With a Pourbaix diagram (r2SCAN, with tabulated energies of ions and oxides), we obtain for PdTe2 (space group P63mc) (pH: 0) a Pourbaix decomposition energy at pH 0 and 0.8 V of 0.66 eV/atom, a fraction of non-O, non-H atoms dissolved or released as gas at pH 0 and 0.8 V of 100 % and a volume of oxygen-bearing solid decomposition products relative to the original volume at 0.8 V and pH 0 of 0.0.